First-principles data

| Crystal | Space group | Case | Functional | Remark | Result | experimental value |
|---|---|---|---|---|---|---|
| InPTe | C2/m, No. 12 | - | LDA | doubtful: it includes the strain energy of another functional's geometry | E_form -0.02 eV per atom | - |
| RhPdP | P4/nmm | - | LDA | - | E_form -0.65 eV per atom | - |
| Heusler Fe2MnSi | - | +1.5% biaxial strain parallel to (001) | r2SCAN | doubtful: the run may have ended in a false, metastable or unconverged electronic or spin state | volume per atom 11.0 Å^3/atom | unstrained Fe2MnSi (Fm-3m): volume 10.92 Å³/atom (diffraction) |
| intermetallic ZrIr6Al | P4/mmm, No. 123 | - | r2SCAN | - | calculated E_gap 0.00 eV | - |